When Ir substituting for Rh in Sr3YRhO6 [R-3c] (1 in 4) is calculated with HSE, the unit-cell edge length a is 9.765 Å, the c lattice constant is 11.32 Å, the doped-site bond distance d_avg, averaged over the 6 nearest neighbours is 2.086 Å and the per-atom volume change ΔV/V_0 is 0.167 %.
We ran PET-MAD-S 1.6 (machine-learned potential) on a (111)-oriented Sr2Ca6Ir surface [Fm-3m] (19.5 Å thin film) and found that its surface formation energy is 0.37 J/m².
We ran r²SCAN on a neutral native Al interstitial (Al_i) in Ca2IrPt3Al4 [P-4m2] (supercell size: 30 atoms, reference: pure elements) and found that its E_form is 2.08 eV.
We ran MACE-MPA-0 (machine-learned potential) on ordered IrIn0.5Ga0.5 [P4/mmm] (remark: without LO-TO splitting) and found that its maximum zone-center phonon frequency (no LO-TO splitting) is 204 cm-1.
We ran DD-r2SCANH on Se-site P (P_Se) (site 1 of 4) in Mg3Cd3Se4Te2 [P3m1] (1-in-16 replacement) (remark: doubtful: the run may have ended in a false, metastable or unconverged electronic or spin state) and found that its computed largest E_g near the Fermi energy is 1.744 eV, its computed occupied-unoccupied gap is 0.000 eV, its net spin magnetization integrated over the cell is 0.000 μB and its largest local spin magnetic moment μ_spin is 0.039 μB.
We ran r²SCAN on a neutral Se vacancy (site 1 of 4) in Ta2MoSe4Te2 [P3m1] (36-atom cell) (remark: doubtful: the cells may differ in a second way, such as a distortion that only some of them made, so their differences needn't come from the stated change) and found that its average DOS within approximately ±0.4 eV of the Fermi level is 0.405 states/eV per atom.
We ran r²SCAN on Mn2AlB2 MAB phase and found that its average DOS within approximately ±0.4 eV of the Fermi level is 0.398 states/eV per atom, its spin polarisation in the vicinity of the Fermi level is 38.09 % and its largest local spin magnetic moment μ_spin is 0.519 μB. Measurements on Mn2AlB2 (Cmmm) find an ordered moment of 0.71 μB (for Mn, 1.6 K, neutron powder diffraction).
We ran r²SCAN on the (010) surface of Au4CuGa [Cmmm] (16.3 Å film) and found that its WF is 4.85 eV.
When Au substituting for Ag in Ag2HgSnS2Se2 [C2] (12.5% Au) is calculated with GGA-PBEsol, the computed occupied-unoccupied gap is 0.151 eV.
When BaPtGa [P4/nmm] is calculated with r²SCAN, the computed band gap E_g is 0.00 eV.
We ran HSE on Ge-site Ni (Ni_Ge) in α-PbO2-type GeO2 (1-in-8 replacement) (remark: doubtful) and found that its computed largest E_g near the Fermi energy is 2.599 eV. In the lab, undoped GeO2 (rutile, P42/mnm) shows a band gap of 4.68 eV (10 K, optical absorption).
When Ti2VSi2Ge [Cmmm] is calculated with PET-OMat-S (machine-learned potential), the min. optical phonon freq. at Γ (imag. as negative) is -34.05 cm-1.
When Ga-site Sc (Sc_Ga) in rhombohedral LaGaO3 (1-in-6 replacement) is calculated with LDA, the computed largest E_g near the Fermi energy is 3.813 eV and the computed occupied-unoccupied gap is 3.813 eV. Experiment gives undoped LaGaO3 (orthorhombic perovskite, Pnma) a band gap of 4.4 eV.
When a (11-20)-oriented CaYSeS surface [R3m] (4.0 Å thin film) is calculated with TM, the average DOS within approximately ±0.2 eV of the Fermi level is 0.928 states/eV per atom.
When In-site P (P_In) in AgInSe2 [R-3m] (1-in-7 replacement) is calculated with GGA-PBEsol (remark: doubtful: this method may have relaxed the cell to another structure than the given one), the average DOS within approximately ±0.4 eV of the Fermi level is 0.281 states/eV per atom.
When Br substituting for S in AsS [C2/m] (1 in 24) is calculated with r2SCAN+D3(BJ), the ΔE_sub is 1.15 eV.